Computed values

compound & space group & case & experiment & method & remark & result \\
\hline
InGa4As2Sb3 & R3m & +1.5% uniaxial strain along [0001] & - & PBEsol & - & volume per atom 28 Å³/atom \\
Au₂In & I4/mmm, No. 139 & - & - & PBEsol & - & c13 108.5 GPa; c33 236.9 GPa; c44 22.24 GPa; Poisson's ratio from the Hill-averaged bulk and shear moduli 0.422; longitudinal acoustic velocity (polycrystalline average) 3.049 km/s; polycrystalline transverse sound velocity 1.123 km/s \\
MgAl₂B₆ & R3̄m, No. 166 & - & - & LDA & - & formation enthalpy -0.1 eV atom⁻¹ \\
POFCl₂ & P2₁/c, No. 14 & P = 2 GPa & - & r2SCAN+D3(BJ) & - & lowest optical phonon frequency at Γ (imaginary shown as negative) 37.89 1/cm \\
CeFeGe₃ & I4mm, No. 107 & - & - & r2SCAN & - & volume per atom 18 Å³/atom \\
Ta₄NbBi & Amm2, No. 38 & - & - & PBEsol & - & theoretical band gap E_g 0.0 eV \\
alpha-Pt₂Si & - & - & volume 15.49 Å³/atom (diffraction) & MACE-MPA-0 (machine-learned potential) & doubtful & volume per atom 16 Å³/atom \\
ZrSe₃ & P2₁/m, No. 11 & -1.5% equibiaxial strain in (001) & unstrained ZrSe3 (P21/m): band gap 1.1 eV (single crystal, 295 K, optical absorption) & rVV10 & - & theoretical band gap E_g 0.0 eV \\
W₂IrRh & P4/mmm, No. 123 & - & - & HSEsol & - & K_0 371 GPa \\
CaSiO₃ & P2₁2₁2₁, No. 19 & - & CaSiO3 (P-1): volume 13.23 Å³/atom (diffraction) & rigid-ion Morse (force field) & doubtful: it relaxed to a cell whose proportions differ from the given one's by over 8% & volume per atom 13 Å³/atom \\
Ir3CuAl4 & P4/mmm & - & - & PET-OMAD-S (machine-learned potential) & - & formation enthalpy -0.8 eV atom⁻¹ \\
Cu₂AuAsSe₄ & I4̄2m, No. 121 & - & - & TM & - & theoretical band gap E_g 0.0 eV \\
NbIrPb & F4̄3m, No. 216 & - & - & RPA@r2SCAN & - & formation enthalpy -0.2 eV atom⁻¹ \\
Ba2TiPtO6 & Fm-3m & - & - & r2SCAN & - & volume per atom 13 Å³/atom \\
Ca3Mg2Cu2As4 & P-3m1 & - & - & PBEsol & - & VRH shear modulus G 43.59 GPa; Young's modulus (Voigt–Reuss–Hill average) 106.0 GPa; c11 141.6 GPa; c12 44.03 GPa; c13 30.09 GPa \\
BaCuSb & P6̄m2, No. 187 & - & - & CAM-B3LYP & - & theoretical band gap E_g 2.7 eV \\